Within r2SCAN, MnCuP4 [P2/m] is found to have a formation energy per atom of -0.17 eV per atom.

Ba2LaRuO6 [#148] was studied in TASK (remark: not the ground state), where its maximum spin magnetic moment on a single atom equals 2.175 Bohr magnetons. Measurements on Ba2LaRuO6 (P-1) find an ordered moment of 1.96 μB (powder, for Ru, neutron diffraction).

Within PET-OMat-S (machine-learned potential), GeSn2Se6 [#12] (remark: doubtful: it includes the strain energy of another functional's geometry) is found to have a formation energy per atom of -0.24 eV per atom.

In2GaAlP3Sb [#8] (biaxial ε_∥ = +1%, (001) plane) was studied in PET-OMAD-S (machine-learned potential), where its total energy per atom referenced to zero strain equals 1.279 meV per atom and its avg. in-plane stress (+ = tension) equals 0.828 GPa.

Within HSE06, Sc2GaAlN4 [#123] (biaxial ε_∥ = +1.2%, (001) plane) is found to have a V/N of 10.4 Å³/atom.

Sr2Sb2O2S3 [#12] (biaxial ε_∥ = -2.4%, (001) plane) was studied in r2SCAN (remark: without LO-TO splitting), where its highest-frequency Γ mode without LO–TO splitting equals 654 1/cm.

Within PET-OMat-S (machine-learned potential), Li2InGaSe4 [#82] (remark: without LO-TO splitting) is found to have a highest-frequency Γ mode without LO–TO splitting of 338 1/cm.

Pb2Sn2Se2STe [Cm] (+2% biaxial strain in the (001) plane) was studied in HSE06 (remark: doubtful: the cells may differ in a second way, such as a distortion that only some of them made, so their differences needn't come from the stated change; without LO-TO splitting), where its highest-frequency Γ mode without LO–TO splitting equals 172 1/cm.